DFT results

At the WC level, a tantalum dopant on a molybdenum site (TaMo) (next to 8 Mo) in Mo3 Re1 in P4/mmm (doped with 16.7% tantalum) shows an electronic density of states near the Fermi level (within about 0.4 eV) of 0.726 states/eV per atom.

At the PBEsol level, C1 N3 Ti4 in Cmmm shows an electronic density of states near the Fermi level (within about 0.4 eV) of 0.351 states/eV per atom.

According to HSE06@PBE, a (100)-oriented surface of F4 Mg1 Zn1 in Cmmm (13.4 Å thin film) has a calculated energy gap of 6.59 eV.

At the rev-vdW-DF2 level, a (110) film of TaNbTc2 (about 9 Å thick, with Hf for the outermost Ta) shows a calculated energy gap of 0.00 eV.

According to PBE, Nb1 O8 Ti2 V1 in C222 has an electronic density of states near the Fermi level (within about 0.4 eV) of 0.380 states/eV per atom, a spin polarization near the Fermi level of 78.06 % and a maximum site-projected spin moment of 1.240 μ_B.

At the PBEsol level, neutral interstitial sodium (Naᵢ) in Na1 Sn2 in C2/m (24 atoms per supercell) shows an electronic density of states near the Fermi level (within about 0.4 eV) of 0.228 states/eV per atom.

At the HSE06@PBE level, a two-dimensional crystal of 2H-GaS (1 layer thick) shows a valence band maximum below the vacuum level of 6.82 eV. Measurements on GaS (P63/mmc) find an ionisation energy of 6.5 eV (ultraviolet photoemission in ultrahigh vacuum).

According to WC, a (001)-oriented surface of Au2 Sc1 in I4/mmm (13.2 Å thin film) has an electronic density of states near the Fermi level (within about 0.2 eV) of 0.715 states/eV per atom.

According to r2SCAN, Fe in Fm-3m (remark: doubtful) has an electronic density of states near the Fermi level (within about 0.4 eV) of 1.613 states/eV per atom.

According to PBEsol, a (001)-oriented surface of rock salt LaP (12.1 Å thin film) (remark: doubtful) has an electronic density of states near the Fermi level (within about 0.2 eV) of 0.051 states/eV per atom.

At the PBEsol level, C1 N2 Nb1 Zr2 in Cm shows a mean interatomic distance between carbon and its 5 nearest neighbouring atoms of 2.229 Å.

According to PBE, the (110) surface of diamond cubic Si in Fd-3m (5.8 Å film, hydrogen-capped) has a slab thickness between the outermost non-H nuclei of 3.828 Å and a minimum pair distance r_min (H atoms omitted) of 2.357 Å.

According to HSE06, tetragonal WO₃ in P4/ncc has a calculated energy gap of 1.86 eV. Experiment gives WO3 (P21/c) a band gap of 2.7 eV (indirect).

According to PET-OMat-S (machine-learned potential), Ni1 Si3 Y1 in Cmmm has an average volume per atom of 16.4 Å3/atom. In the lab, Ni1 Si3 Y1 (Amm2) shows a volume of 16.59 Å³/atom (diffraction).

According to r2SCAN, Mo1 O3 in P6/mmm has a formation energy per atom of -1.96 eV atom⁻¹. Experimentally, Mo1 O3 (orthorhombic, Pnma) has a formation enthalpy of -745 kJ/mol (298 K).

According to PBE, a (010)-oriented surface of Hf1 O4 Si1 in Cmmm (9.8 Å thin film) has an electron affinity χ of 6.00 eV.

According to r2SCAN, a gold dopant on a silver site (AuAg) in rock salt AgCl (substitution level 1/16) (remark: doubtful: it includes the strain energy of another functional's geometry) has an energy of substitution of 1.30 eV.

At the WC level, Al2 Ga1 O6 Sc1 in R3 (remark: doubtful: it includes the strain energy of another functional's geometry) shows a ΔH_mix relative to Al₃GaO₆ (R3) and Sc₃GaO₆ (R3) of 30.30 meV per atom.

According to LDA, a (010)-oriented surface of Ca2 Ge1 Sn1 in Amm2 (9.3 Å thin film) (remark: doubtful: it includes the strain energy of another functional's geometry) has a surface energy γ of 1.02 J/m2.

According to PBEsol, As2 Lu1 Ni4 in P4₂/mnm has a calculated energy gap of 0.00 eV.

At the PBEsol level, Li1 Na2 S3 in Amm2 shows an average volume per atom of 20.2 Å3/atom.

At the PBE level, a (11-20)-oriented surface of C2 In1 Sb1 Ti4 in P-6m2 (4.8 Å thin film) shows an electronic density of states near the Fermi level (within about 0.2 eV) of 0.706 states/eV per atom.

According to PBEsol, zinc blende ZnS in F-43m has a shear modulus (VRH average) of 34.56 GPa, a Young's modulus (Voigt–Reuss–Hill average) of 90.59 GPa, a stiffness matrix element C11 of 107.6 GPa, a stiffness matrix element C12 of 65.78 GPa, a stiffness matrix element C44 of 48.39 GPa and an isotropic Poisson ratio (VRH) of 0.311. Experiment gives ZnS (F-43m) a shear modulus of 31.5 GPa (cubic), a Young's modulus of 73.8 GPa (multispectral grade, hot isostatically pressed), a C11 of 106.7 GPa (zincblende), a C12 of 63 GPa (zincblende, 298 K), a C44 of 43.6 GPa (sphalerite, single crystal, 298 K) and a Poisson's ratio of 0.318 (isotropic average of measured elastic constants).

At the PBEsol level, C2 Nb3 in P4/mbm shows an electronic density of states near the Fermi level (within about 0.4 eV) of 0.446 states/eV per atom.

According to r2SCAN, Hf1 O9 Sr3 Ta2 in Cmmm has an electronic density of states near the Fermi level (within about 0.4 eV) of 0.181 states/eV per atom.

At the PBEsol level, a (11-20)-oriented surface of C1 Ge1 Si2 in R3m (5.3 Å thin film) shows a workfunction of 5.01 eV.

According to PBEsol, a (100) film of ThAgPO (about 8 Å thick (on the ordered crystal's own axes)) has a workfunction of 3.28 eV.

At the HSE06@PBE level, a sheet of In4Ga2TeSe5 in Cm (2 layers) shows a calculated energy gap of 1.56 eV.

According to PET-OMat-S (machine-learned potential), CdMgZn2Se4 in P-42m has a formation energy per atom of -0.81 eV atom⁻¹.

At the PBEsol level, a (110)-oriented surface of Mn2 O7 V2 in C2/m (15.0 Å thin film) shows a valence band maximum below the vacuum level of 5.17 eV. In experiments on Mn2 O7 V2 (phase not stated), the ionisation energy is 5.5 eV (film, UPS).

According to AM05, the (100) surface of NaAlSi in P4/nmm (8.1 Å film) (remark: doubtful: it includes the strain energy of another functional's geometry) has a surface energy γ of 0.72 J/m2.

At the WC level, orthorhombic MgGeN₂ (remark: doubtful: it includes the strain energy of another functional's geometry) shows a formation energy per atom of -0.78 eV atom⁻¹.